Calculated properties

1. fcc lead: RPBE a-axis length 5.106 Å [observed: a = 4.949 Å (fcc)]
2. Zn-doped anatase TiO2 with 1 Zn on the Ti sublattice and 2 H at interstitial sites per 8 f.u., most favorable arrangement found, P1 symmetry, no external stress, a ≤ b in the ideal anatase frame: r2SCAN+rVV10 (remark: not checked against measurements) cell length a 3.767 Å, lattice parameter b 3.768 Å, c lattice parameter 9.667 Å, Vf.u. 34.30 Å3, max. cell-angle deviation from 90° 0.4 deg
3. TiRe (space group Pm-3m): RPBE a-axis length 3.1356 Å [observed: a = 3.118 Å (diffraction)]
4. polar orthorhombic (Pca21) HfO2 with Eu on 6.25% of the cation sites and compensating vacancies on 1.56% of the O sites, stress-free, one quasi-random Hf30Eu2O63 cell: DFT-r2SCAN (remark: not checked against measurements) a-axis lattice parameter 5.269 Å, lattice constant b 5.051 Å, c-axis lattice constant 5.093 Å
5. cubic NiSc (space group No. 221): RPBE a-axis length 3.203 Å [observed: a = 3.171 Å (polycrystal, X-ray diffraction)]
6. wurtzite Al0.67Sc0.33N doped with 16.7% B on the cation sites, (0001) film, equibiaxial strain +3%, one SQS realization, cell contents Al24Sc16B8N48: DFT-PBEsol (remark: not checked against measurements) a-axis lattice parameter 3.319 Å, c-axis lattice constant 4.643 Å
7. GaN constrained to the flat-layered hexagonal structure with Sc (41.7% of total cations) segregated to every second cation layer along [0001], σ = 0, Ga28Sc20N48 supercell: DFT-r2SCAN a-axis lattice parameter 3.510 Å, c-axis lattice constant 4.495 Å
8. polar Pca2₁ phase of Hf0.5Zr0.5O2 with 3.12 cat.% Al and F on 1.56% of anion sites, unstressed, disorder represented by a single Zr16Hf15AlO63F quasirandom cell: r2SCAN+rVV10 (remark: not checked against measurements) a-axis lattice parameter 5.255 Å, lattice constant b 5.029 Å, c-axis lattice constant 5.061 Å
9. wz-Al0.67Sc0.33N:Zn,Si with 4.17% Zn and 4.17% Si as percentages of all cation sites, unstressed, disorder represented by a single Al28Sc16Si2Zn2N48 quasirandom cell: DFT-r2SCAN (remark: not checked against measurements) a-axis lattice parameter 3.259 Å, c-axis lattice constant 5.031 Å
10. NaCl-type MgO, (001) epitaxial film at a biaxial misfit strain of -2%, I4/mmm phase, pseudocubic axes chosen so that a ≤ b: DFT (LDA) (remark: not checked against measurements) cell length a 4.078 Å, lattice parameter b 4.078 Å, c lattice parameter 4.213 Å, Vf.u. 17.52 Å3
11. wurtzite AlN with Ca on 8.33% of the cation sites and Zr on 8.33% of the cation sites, (0001) film at -2% biaxial strain, one quasi-random Al40Ca4Zr4N48 cell: DFT-r2SCAN (remark: not checked against measurements) a-axis lattice parameter 3.146 Å, c-axis lattice constant 5.134 Å
12. perovskite SrTiO3 with 1 Hf for Ti in 4 formula units, (001) film at +2% biaxial strain, space group P1, pseudocubic axes a ≤ b: DFT-PBEsol (remark: not checked against measurements; for one orientation of the dopants) cell length a 4.021 Å, lattice parameter b 4.021 Å, c lattice parameter 3.887 Å, Vf.u. 62.83 Å3, mean octahedron–anion–octahedron bond angle 164.6 deg